DFT results

* Sb<sub>2</sub>S<sub>3</sub>, two-dimensional (2D) nanosheet, uniaxially strained by +0.8% along a shortest lattice vector: TPSS E<sub>vac</sub> − E<sub>VBM</sub> 5.6 eV
* Co3Mn2Al2Ni in P-4m2: PBEsol+DMFT calculated VBM–CBM gap 0.0 eV
* zirconium selenide (Zr<sub>5</sub>Se<sub>4</sub>) in I4/m: r²SCAN+SOC formation enthalpy -1.3 eV atom⁻¹
* intermetallic Ta<sub>7</sub>Ni in Im-3m: DFT (r2SCAN) density of electronic states g(E) within roughly 0.2 eV on either side of the Fermi level 0.998 states/eV per atom
* calcium magnesium lead phosphide (CaMgPb<sub>2</sub>P<sub>4</sub>) in Aem2: DFT (PBEsol) average volume per atom 28 A^3/atom
* CuSiP<sub>2</sub> in I-42d, uniaxially strained by -2.4% along [100]: PET-OMAD-S (machine-learned potential) average volume per atom 17 A^3/atom
* 1T-PdSe<sub>2</sub> in P-3m1, initial space group C2/m: rVV10 calculated VBM–CBM gap 0.0 eV [expt.: PdSe2 (layered pentagonal, Pbca): band gap 0.5 eV (optical transmission and reflection)]
* rubidium palladium nickel hydride (Rb<sub>2</sub>PdNiH<sub>6</sub>) in P-3m1: MACE-MPA-0 (machine-learned potential) average volume per atom 15 A^3/atom